DFT results

[DFT-PBEsol] Nb₃Co₃GeSi₂ (space group No. 174), gallium-for-silicon substitution (next to 3 Co and 6 Nb), x_Ga = 16.7%: lattice constant a = 6.181 Å, lattice constant c = 3.650 Å, mean distance from the doped site to its 9 nearest neighbours = 2.550 Å, change in volume per atom = 0.700 %
[DFT-r2SCAN] InN, rhenium-for-indium substitution, 1-in-24 replacement: lattice constant a = 3.547 Å, lattice constant c = 5.742 Å, mean distance from the doped site to its 4 nearest neighbours = 1.929 Å, change in volume per atom = 0.345 %
[r2SCAN+SOC] Ca₃Pt₂In₃(101̄0) surface (space group No. 189), thickness t = 19.1 Å: surface energy = 0.93 J/m²
[DFT-r2SCAN] YNi₃AlB (space group No. 191), neutral nickel-on-boron antisite, 36 atoms per supercell, pure elements as reference: formation energy = 2.32 eV
[DFT-PBEsol] rhombohedral BiAlO₃ (space group No. 161), selenium-for-bismuth substitution, 1-in-8 replacement: substitution energy = 4.08 eV
[B3LYP] Na₃Sr₂CaSb₂Bi (space group No. 38), neutral missing bismuth atom, simulation box of 36 atoms (remark: doubtful: the step to a band edge, which was taken from another method's bands, may not hold here): computed widest gap near the Fermi level = 0.284 eV, computed gap between filled and empty levels = 0.197 eV
[MACE-MPA-0 (machine-learned potential)] RuAl2 (space group Fddd), Hf substituting for Al, 1 in 16: substitution energy = 0.82 eV
[DFT-r2SCAN] gittinsite (CaZrSi₂O₇), boron-for-silicon substitution, 1-in-6 replacement: net spin moment of the cell = 1 μB, largest spin moment on one atom = 0.595 μB
[DFT-r2SCAN] Hf5Fe4Cu (space group P4/mmm), (101) surface, 12.1 Å film: mean distance to the nearest neighbour = 2.606 Å, distance between the film's outermost nuclei = 11.16 Å, shortest distance between two atoms = 2.449 Å
[DFT-HSE06] ScRu₂Bi(110) surface (space group No. 225), thickness t = 4.5 Å (remark: doubtful: it includes the strain energy of another functional's geometry): surface energy = 1.64 J/m²
[PBEsol+SOC] Ca₂CrTaO₆ (space group No. 12), lead-for-chromium substitution, 1-in-4 replacement (remark: not the ground state; doubtful: the moment doesn't fit the electron count, so bands are partly filled on this k-mesh): net spin moment of the cell = 9.101 μB, largest spin moment on one atom = 2.717 μB, largest orbital moment on one atom, in size = 0.051 μB
[DFT-r2SCAN] Ba₂NiP (space group No. 160), neutral missing barium atom (site 2 of 2), 28 atoms per supercell, pure elements as reference: formation energy = 1.83 eV
[PET-OMat-S (machine-learned potential)] CoRu3Ni3 (space group Imm2): volume = 12.2 Å³ per atom
[DFT-r2SCAN] W₄AlSe₈ (space group No. 216): density of states within about 0.4 eV of the Fermi level = 0.563 states/eV per atom
[DFT-r2SCAN] SnGe₂(110) surface (space group No. 74), H-terminated 8.0 Å slab: surface energy relative to the bulk and H2 molecules = 0.373 J/m²
[r2SCAN+rVV10] PbGe₂Br₆ (space group No. 166), neutral germanium-on-lead antisite, simulation box of 36 atoms (remark: doubtful: the cells may differ in a second way, such as a distortion that only some of them made, so their differences needn't come from the stated change): computed widest gap near the Fermi level = 2.415 eV, computed gap between filled and empty levels = 2.415 eV
[PBEsol+D3(BJ)] In₅Sn₂Bi₄ (space group No. 10), neutral missing indium atom (site 2 of 3), 33 atoms per supercell, pure elements as reference (remark: doubtful: it includes the strain energy of another functional's geometry): formation energy = 0.65 eV
[DD-PBE0] beta-GaSe (space group No. 194), ruthenium-for-gallium substitution, 1-in-16 replacement (remark: doubtful: the k-mesh, or the interpolation on it, may be too coarse): net spin moment of the cell = 0.500 μB, largest spin moment on one atom = 0.406 μB
[SevenNet-l3i5 (machine-learned potential)] Zr₃Mn₂Zn (space group No. 123): elastic constant C11 = 177.2 GPa, elastic constant C12 = 103.2 GPa, elastic constant C13 = 102.4 GPa, elastic constant C33 = 146.3 GPa, elastic constant C44 = -3.78 GPa
[DFT (LDA)] 4Hb-TaSe₂: density of states within about 0.4 eV of the Fermi level = 0.562 states/eV per atom
[DFT-r2SCAN] SrTiN₂(100) surface (space group No. 129), thickness t = 9.6 Å: computed smallest direct gap = 1.633 eV; vs experimental value: bulk SrTiN2 (P4/nmm): band gap = 1.63 eV (polycrystal, optical absorption edge)
[DFT-PBEsol] BaScB2O6 (space group R-3), C substituting for B, 1 in 8: substitution energy = 0.43 eV
[vdW-DF3-opt2] Ba₂SrS₃(100) surface (space group No. 71), thickness t = 11.0 Å: electron affinity = 2.38 eV
[r2SCAN+rVV10] Co₂Al₅ (space group No. 194), iron-for-aluminum substitution (next to 6 Al and 6 Co), 1-in-20 replacement: density of states within about 0.4 eV of the Fermi level = 0.314 states/eV per atom, spin polarisation near the Fermi level = -9.27 %, net spin moment of the cell = 4.277 μB, largest spin moment on one atom = 2.816 μB
[DFT-r2SCAN] Sc₃Ru₂Au (space group No. 123): lattice constant a = 3.273 Å, lattice constant c = 9.686 Å, density = 8.547 g/cm³, mean distance to the nearest neighbour = 2.779 Å, mean distance from Au to its 14 nearest neighbours = 3.062 Å
[DFT (LDA)] Ca₂Zn₇In (space group No. 115), nickel-for-zinc substitution (site 3 of 5), x_Ni = 14.3%: density of states within about 0.4 eV of the Fermi level = 0.511 states/eV per atom
[BEEF-vdW] CoAl₂ (space group No. 123), neutral missing aluminum atom, simulation box of 24 atoms: density of states within about 0.4 eV of the Fermi level = 0.464 states/eV per atom
[PBEsol+D3(BJ)] In2Ga2SeTe3 (space group P3m1): computed gap between filled and empty levels = 0.149 eV
[DFT-r2SCAN] Hf₂CrN₃(001) surface (space group No. 71), thickness t = 18.4 Å: magnetic moment = 0.50 μB per atom
[rSCAN] RbKAuBr₄ (space group No. 47): volume = 36.0 Å³ per atom
[DFT-HSE06] Ag₂CdI₄(101) surface (space group No. 121), thickness t = 5.7 Å: mean distance to the nearest neighbour = 2.750 Å, distance between the film's outermost nuclei = 4.476 Å, shortest distance between two atoms = 2.742 Å
[EAM (force field)] NiAu4 (space group I4/m) (remark: without LO-TO splitting): highest zone-center phonon = 146 cm⁻¹